With HSE06 hybrid DFT, we obtain for S_O (2-fold site) in orthorhombic PbUO₄ (space group Pbcm) (with 3.12% sulfur) a lattice parameter a of 5.673 angstrom, a b-axis length of 8.126 angstrom, a unit cell dimension c of 8.237 angstrom, a mean distance between the dopant and its 2 nearest neighbours of 2.653 angstrom and a relative change in mean atomic volume of 3.246 %.
With HSE06 hybrid DFT, we obtain for Pb_Se (site 1 of 2) in ε-InSe (1-in-16 replacement) (remark: doubtful) a calculated widest DOS gap near the Fermi level E_F of 0.203 eV. When undoped InSe (P-6m2) is measured, the band gap is 1.31 eV (4 K, near-band-edge photoluminescence peak).
Calculations on Sb_Pt in A15 PtV₃ (space group Pm3̄n) (1-in-8 replacement) with DFT (PBEsol) yield an average DOS within approximately ±0.4 eV of the Fermi level of 1.131 states/eV per atom.
Calculations on Pd_Ga⁰ in tetragonal GaCu₃Pd₄ (space group I4/mmm) (32-atom supercell, elemental reference states) with HSE06 hybrid DFT (remark: doubtful: it includes the strain energy of another functional's geometry) yield a defect formation enthalpy ΔH_f of 2.35 eV.
With r2SCAN+SOC, we obtain for Ti2Ta2NbRu5 (space group P4/mmm) a calculated band-gap energy of 0.00 eV.
Calculations on orthorhombic TiTa₄C₅ (space group Immm) with MACE-MPA-0 (machine-learned potential) yield a G_Hill of 218.4 GPa, an aggregate Young's modulus Y (VRH) of 542.9 GPa, a Poisson's ratio (Voigt–Reuss–Hill average) of 0.243, a polycrystalline longitudinal sound velocity of 7.146 km s⁻¹, an isotropic aggregate V_S of 4.164 km s⁻¹ and a Debye temperature from elastic constants of 619.0 K.
Calculations on V_Pd⁰ (site 1 of 3) in tetragonal AlZn₃Pd₄Sr₂ (space group P4̄m2) (30-atom supercell) with r2SCAN meta-GGA yield an average DOS within approximately ±0.4 eV of the Fermi level of 0.379 states/eV per atom.
Calculations on the (112̄0) facet of rhombohedral FeLa (space group R3̄m) (7.9 Å slab) with WC yield an average DOS within approximately ±0.2 eV of the Fermi level of 1.112 states/eV per atom, a spin polarization near the Fermi level of -3.87 % and a largest local magnetic moment (spin contribution) of 1.493 μB.
With r2SCAN meta-GGA, we obtain for rhombohedral VAgF₆ (space group R3̄) a lattice parameter a of 5.140 angstrom and a unit cell dimension c of 14.57 angstrom.
Calculations on monoclinic Ge₃ZnO₄ (space group Pm) with MACE-MPA-0 (machine-learned potential) (remark: doubtful: it includes the strain energy of another functional's geometry) yield a formation energy per atom of -1.25 eV/atom.
Calculations on Ge_Ga (14-fold site) in rhombohedral Ga₄PtRu₃ (space group R3̄m) (1-in-16 replacement) with HSE06 hybrid DFT yield an average DOS within approximately ±0.4 eV of the Fermi level of 0.191 states/eV per atom.
Calculations on tetragonal RbCs₃Te₂ (space group P4̄m2) with N12-SX yield a calculated widest DOS gap near the Fermi level E_F of 2.555 eV and a calculated HOMO-LUMO energy gap ΔE_HL of 2.555 eV.
With HISS, we obtain for the (010) facet of triclinic Ba₂Se₃ (space group P1̄) (19.6 Å slab) a CBM depth below vacuum of 1.54 eV.
With DFT (PBEsol), we obtain for Zr_Sc in hexagonal ScSH (space group P6̄m2) (1-in-8 replacement) a calculated widest DOS gap near the Fermi level E_F of 0.825 eV and a calculated HOMO-LUMO energy gap ΔE_HL of 0.000 eV.
With DFT (PBEsol), we obtain for tetragonal Ir₃Zr₂Mg (space group P4/mmm) an average DOS within approximately ±0.2 eV of the Fermi level of 0.516 states/eV per atom, an elastic stiffness coefficient c11 of 209.6 GPa, an elastic stiffness coefficient c12 of 215.4 GPa, an elastic stiffness coefficient c13 of 117.5 GPa, an elastic stiffness coefficient c33 of 293.7 GPa and an elastic stiffness coefficient c44 of 71.02 GPa.
Calculations on Mg_Zn in cubic ZnO₂ (space group Pa3̄) (with 6.25% magnesium) with HSE06 hybrid DFT yield a calculated widest DOS gap near the Fermi level E_F of 4.581 eV and a calculated HOMO-LUMO energy gap ΔE_HL of 4.581 eV. When ZnO2 (Pa-3) is measured, the band gap is 4.5 eV (nanostructure, optical measurement).
With r2SCAN+rVV10, we obtain for Al_Ge (site 2 of 2) in monoclinic Ge₂Sb₄S₃Te₅ (space group Cm) (1-in-6 replacement) a ΔE_sub of -0.89 eV.
Calculations on Ra_Zr⁰ in cubic SnZrRa₂O₆ (space group Fm3̄m) (40-atom supercell) with r2SCAN meta-GGA yield a mean outward displacement of first-shell atoms from the defect site of 0.178 angstrom and a largest host-atom relaxation distance of 0.178 angstrom.
Calculations on orthorhombic PbSnGe₄Si₁₀ (space group Amm2) with mBJ yield a threshold energy for strong absorption (10 per micrometer) of 2.289 eV, a reflectance R at λ = 589 nm of 39.74 %, a refractive index n (λ = 589 nm) of 4.400, an extinction coefficient at 589 nm of 0.220, a refractive index n (λ = 193 nm) of 1.020 and an extinction coefficient at 193 nm of 2.576.
Calculations on V2Nb2C3Si (space group P3m1) with DFT (PBEsol) yield a bulk modulus B_0 of 252 GPa.
Calculations on V_O⁰ in trigonal FeOsBaO₆ (space group P312) (27-atom supercell) with r2SCAN+rVV10 yield a largest local magnetic moment (spin contribution) of 2.736 μB.
Calculations on Cuᵢ⁰ in trigonal VMnCsCl₆ (space group P312) (27-atom supercell, elemental reference states) with optPBE-vdW (remark: doubtful: it includes the strain energy of another functional's geometry) yield a defect formation enthalpy ΔH_f of 0.53 eV.
With PBEsol+DMFT, we obtain for the (010) facet of TiNiSi-type NiMnGe (3.6 Å slab) a largest screened d-shell local moment in the paramagnetic phase of 3.828 μB and a largest instantaneous d-electron local moment of 3.927 μB.
With r2SCAN+SOC, we obtain for rhombohedral InCu₂Ba (space group R3̄m) an average DOS within approximately ±0.4 eV of the Fermi level of 0.502 states/eV per atom.